DFT results

scheelite-type YVO4 in I41/a
functional: B3LYP
formation energy: -3.30 eV/atom

ZrTa2Al4 in I4/mmm
functional: r2SCAN
density: 7.64 g/cm³
energy above competing phases: 28 meV/atom
cohesive energy: 5.56 eV/atom
states at Fermi level: 0.23 per eV per atom

Ca6Si2O in P21/c, interstitial C
functional: a hydrogen-like model (on r²SCAN's band mass)
remark: a hydrogen-like estimate
defect's acceptor level, above the valence-band top: 0.05 eV
defect's deepest level, from the nearer band edge: 0.19 eV

rhombohedral MgSn(BO3)2 in R-3, rhombohedral, (10-14) surface
functional: r²SCAN+rVV10
surface energy: 1.25 J/m2

tetragonal UTi4N4 in I4/m, tetragonal
functional: r2SCAN
formation energy: -1.57 eV/atom

monoclinic Ta2Nb5Mo4 in C2/m, monoclinic
functional: r2SCAN
net magnetic moment: 0.00 μB/atom

orthorhombic NbPtSi in Pnma, orthorhombic, (1 1 2) surface
functional: r2SCAN
remark: on (112), with the saddle 0.52 eV below the gas
barrier to splitting gaseous H2O in r2SCAN: 0.00 eV

tetragonal GeSiO4 in I-4, tetragonal
functional: r2SCAN
depth of the self-trapped hole's level: 2.39 eV
hole self-trapping energy: 1.01 eV

4H-SiC in P63mc, hexagonal, Cr_Si
functional: r²SCAN, against HSE06's band edges
defect's donor level, below the conduction-band bottom: 2.64 eV
defect's acceptor level, above the valence-band top: 2.68 eV
defect's deepest level, from the nearer band edge: 0.50 eV

TiNb4Mo3 in P4mm
functional: r2SCAN
shear modulus: 36 GPa
Young's modulus: 100 GPa

orthorhombic Hf3C2 in Fddd, orthorhombic, (1 0 2) surface
functional: r2SCAN
surface energy: 2.42 J/m2

monoclinic Ag2CdGeTe3Se in Cm, monoclinic, (1 1 0) surface
functional: r²SCAN+rVV10
remark: perhaps lowered by a distortion
surface energy: 0.42 J/m2

rhombohedral Ba7Sn(BO3)6 in R-3, rhombohedral, (4-3-11) surface
functional: r2SCAN
remark: may be polar
surface energy: 0.87 J/m2

orthorhombic CaBi2O(BO3)2 in Pnma, orthorhombic
functional: HSE06
formation energy: -2.12 eV/atom

cubic Hg2Ta2O7 in Fd-3m, cubic
functional: HSE06
net magnetic moment: 0.00 μB/atom

Mg2GeSiN4 in Pmn21
functional: derived from a search for surface states (r²SCAN)
share of the crystal's semilocal gap that the face keeps: 80 %

hexagonal Ba2Mg6Si3 in P-62m, hexagonal
functional: r2SCAN
shear modulus: 32 GPa
Young's modulus: 78 GPa

wolframite-type MnMoO4 in P2/c
functional: r²SCAN+U (on a learned potential's structures, which DFT didn't relax again where its forces were small, with any size correction from that potential's own relaxations)
migration barrier for interstitial Cu along the easiest path: 0.26 eV

orthorhombic ZrTiMo in Imma, orthorhombic, (0 1 1) surface
functional: r2SCAN
surface energy: 2.27 J/m2

orthorhombic LiGe2N3 in Cmc21, orthorhombic
functional: HSE06
calculated least direct gap: 4.30 eV
calculated band gap with spin-orbit coupling: 4.30 eV
measured: band gap = 4.16 eV, optical gap = 3.9 eV (at room temperature, by diffuse reflectance, on a powder)

monoclinic Ta6W3Re in P21/m, monoclinic
functional: r2SCAN
density: 17.94 g/cm³
energy above competing phases: 23 meV/atom
cohesive energy: 8.08 eV/atom
states at Fermi level: 0.74 per eV per atom

cubic Ba3Ir4In4 in I-43m, cubic, (1 1 0) surface
functional: r2SCAN
surface energy: 0.81 J/m2

triclinic Bi24ReTe23Se24 in P1, triclinic
functional: r²SCAN+rVV10
formation energy: -0.23 eV/atom

weberite-type Y3TaO7 in C2221, orthorhombic, ISPIN = 1
functional: r2SCAN
shear modulus: 87.1 GPa
Young's modulus: 218 GPa

orthorhombic ZnGeN2 in Pna21, orthorhombic
functional: r2SCAN
density: 6.05 g/cm³
energy above competing phases: -231 meV/atom
cohesive energy: 4.04 eV/atom

ZnMnGeO4 in Pnma
functional: HSE06
largest atomic moment: 4.24 μB
magnetisation: 0.00 T
lead of parallel spins over the best other order: -16 meV per magnetic atom

orthorhombic Fe5CoGa6 in Cmmm, orthorhombic
functional: r2SCAN
shear modulus: 72 GPa
Young's modulus: 184 GPa

trigonal MnCoGa in P-3m1, trigonal, (0001) surface
functional: r2SCAN
surface energy: 1.52 J/m2

elpasolite Cs2NaGdBr6
functional: an estimate of Ce³⁺'s light (r²SCAN+U ΔSCF and a learned potential's force constants, scaled to measurement)
estimated energy of Ce³⁺'s 5d-4f emission: 3.37 eV

ZrPdSi in Pnma
functional: r2SCAN
mean energy of a set of vacancies: 2.50 eV

TiCo2Al5 in I4/mmm
functional: r2SCAN
volume: 13.5 Å³/atom

Zr4GaC2 in Cmcm, (131) surface
functional: r2SCAN
surface energy: 2.03 J/m2